TiRhNi4 in F-43m by PBEsol → bulk modulus 232 GPa
CsNaZn2AsP in Pm, 2:2 superlattice by r²SCAN0 → theoretical band gap 1.8 eV
Cs2AuCuTeSe in C2/m, 2:2 superlattice by r²SCAN+D4 (remark: doubtful) → hole mass (harmonic mean over directions) 0.465 m_e
Co2Cu2NiAg in Amm2, 1:1 superlattice by r2SCAN (remark: doubtful: it relaxed to a cell whose proportions differ from the given one's by over 8%) → energy of formation 0.2 eV per atom
Ti6WIr5 in Cmmm by r²SCAN+SOC → density of states within about 0.4 eV of the Fermi level 0.816 states/eV per atom
AgInSeS in Pm, 1:1 superlattice by r2SCAN → mean distance from Se to its 4 nearest neighbours 2.648 Å, mean distance from S to its 4 nearest neighbours 2.535 Å
Rh2BiSbS2 in P21, 4:4 superlattice by PBEsol (remark: doubtful) → hole mass (harmonic mean over directions) 0.398 m_e
YGaSiGe in P4/mmm, 1 + 1 superlattice by HSE06 → volume 19 Å³ per atom
Th2CuAgP2O2 in P-4m2 by PBEsol → density of states within about 0.4 eV of the Fermi level 0.044 states/eV per atom
silicon disulfide, sheet, 2L, θ = 180°, S atop S by r²SCAN+D3(BJ) → electron affinity 5.0 eV
tin monoxide in Pbcm by rev-vdW-DF2 → volume 18 Å³ per atom [measured: SnO (P4/nmm): volume 18.13 Å³/atom (296 K, diffraction)]
ordered TaMo1.5W1.5 in Pmmn, 2:2 superlattice by HSE06 → volume 16 Å³ per atom